Simulation summary

* SbI3 (C2/m): r2SCAN+rVV10 atomic volume 41.5 Å^3/atom; vs lab value: SbI3 (R-3): volume 42.20 Å³/atom (diffraction)
* InCsBr3 (P2_1/c, No. 14): r2SCAN+rVV10 atomic volume 40.5 Å^3/atom
* Be4MgS5 (Cmc2_1, No. 36): r2SCAN atomic volume 15.9 Å^3/atom
* AgNaS (P4/nmm, No. 129): r2SCAN atomic volume 19.7 Å^3/atom
* PtY3 (Pnma, No. 62): r2SCAN atomic volume 28.0 Å^3/atom
* double perovskite UMgSr2O6: r2SCAN atomic volume 13.8 Å^3/atom
* YBiTe (P4/nmm): r2SCAN+rVV10 atomic volume 29.5 Å^3/atom
* Sn3Sr (R-3m, No. 166): r2SCAN atomic volume 29.7 Å^3/atom
* Zr2S (P6_3/mmc, No. 194): r2SCAN+rVV10 atomic volume 19.9 Å^3/atom
* Ba3Li4Sb4 (Immm, No. 71): r2SCAN+rVV10 atomic volume 28.6 Å^3/atom
* CrSeI (Pmmn): r2SCAN+rVV10 atomic volume 27.4 Å^3/atom
* Hg2SiTe4 (I-4, No. 82): r2SCAN+rVV10 atomic volume 32.0 Å^3/atom